barium–oxygen pair in a film of Ga21In15N36 that is 10 nm thick by VASP (PBE+U) -> transition level referenced to the VBM 0.5556 eV
orthorhombic boron thiophosphate (BPS4) (space group I222) by GW (G0W0 from r²SCAN) -> calculated band gap 3.94 eV; vs measured: BPS4 (alloy, Ibam): band gap 3.3 eV (UV-vis-NIR spectroscopy)
rhombohedral YZnAsO(0001) surface (space group R-3m) by DFT (r2SCAN) -> surface energy 0.53 J/m^2
La on 3-plane MgS on InP(110) by DFT (PBEsol) -> work of separation (WoS) 1.20 J/m^2
Li4Ca3Si2N6 (space group C2/m) by DFT (r2SCAN) -> crystallographic density D_x 2.86 g/cm³, cohesive energy (E_coh) 4.53 eV atom⁻¹
Ba4Al2Hf2O11 (space group Cm) by DFT (r2SCAN) -> E_form -3.42 eV atom⁻¹
cubic Ba2PCl (space group Fd-3m) by r²SCAN+rVV10 -> crystallographic density D_x 4.06 g/cm³, decomposition energy ΔE_d (compound minus competing phases) -34 meV per atom, cohesive energy (E_coh) 4.32 eV atom⁻¹; vs measured: Ba2PCl (anti-α-NaFeO2 type, R-3m): density 4.01 g/cm³
monoclinic PbTiO4 (space group P2/c) by DFT (r2SCAN) -> crystallographic density D_x 7.45 g/cm³, decomposition energy ΔE_d (compound minus competing phases) 9 meV per atom, cohesive energy (E_coh) 5.28 eV atom⁻¹
rhombohedral zinc phosphorus triselenide (Zn2P2Se6) (space group R-3) by HSE06+D3 -> calculated band gap 2.37 eV
hexagonal ThRu3Si2(10-11) surface (space group P6/mmm) by r²SCAN+rVV10 -> surface energy 2.42 J/m^2
orthorhombic Cs3Ni2Ru4As6 (space group Immm) by r²SCAN+rVV10 -> net magnetization 0.00 μB per atom
CuScO2 with 10^20.3 lithium dopant atoms per cubic centimetre, synthesized at 1100 °C with the anion share set to 1 and the copper share to 1 by VASP (PBEsol with hybrid band edges) -> acceptor level above the valence band maximum 0.256 eV
tetragonal ThRu2P2 (space group I4/mmm) by DFT (r2SCAN) -> E_form -1.08 eV atom⁻¹
tetragonal EuNi2Sb2(001) surface (space group I4/mmm) by DFT (r2SCAN) -> r²SCAN barrier height ΔE‡ for dissociating adsorbed H2 0.78 eV, kinetic barrier to dissociative adsorption of H2 gas with the r2SCAN meta-GGA 0.67 eV, adsorption energy ΔE_ads of H2 dissociated into neighboring fragments, calculated with r2SCAN 0.17 eV, H2 dissociation TS energy (r2SCAN) 0.67 eV, adsorption energy of intact H2 (r²SCAN) -0.11 eV
rhombohedral Mg2ScSbO6 (space group R3) by DFT (r2SCAN) -> crystallographic density D_x 4.71 g/cm³, decomposition energy ΔE_d (compound minus competing phases) -4 meV per atom, cohesive energy (E_coh) 5.45 eV atom⁻¹
configuration 473867 of the q = +1 defect formed in α-Al2O3 by adding 2 carbon, 1 oxygen and 1 silicon atoms and removing 3 aluminum by our DFT code (PBEsol) -> relative energy (starting structure = 0) -6.71 eV
Hf2Ga3Sb (space group Cmcm) by DFT (r2SCAN) -> K_0 108 GPa
hexagonal SmNiSb (space group P6_3/mmc) by DFT (r2SCAN) -> crystallographic density D_x 8.32 g/cm³, decomposition energy ΔE_d (compound minus competing phases) 55 meV per atom, DOS at the Fermi level 0.43 per eV per atom
hexagonal BaCuGe(10-11) surface (space group P6_3/mmc) by r²SCAN+rVV10 -> surface energy 0.92 J/m^2
Ca3AcCu3Si3 (space group P21/m) by DFT (r2SCAN) -> E_form -0.46 eV atom⁻¹
Na2MoO4 (space group Fddd) by DFT (r2SCAN) -> energy barrier for hopping of the self-trapped electron 0.52 eV
rhombohedral Al2SeS2(0001) surface (space group R-3m) by r²SCAN+rVV10 -> surface energy 0.14 J/m^2
trigonal Li2LaIrH8 (space group P-3) by DFT (r2SCAN) -> E_b (hydrogenic donor) 40.38 meV, effective Bohr radius of a hydrogenic donor 9.9 angstrom, static permittivity ε_s in the screened Coulomb potential of a point charge 18.1
Rb2Ti2As2H (space group I4/mmm) by r²SCAN+rVV10 -> calculated band gap 0.00 eV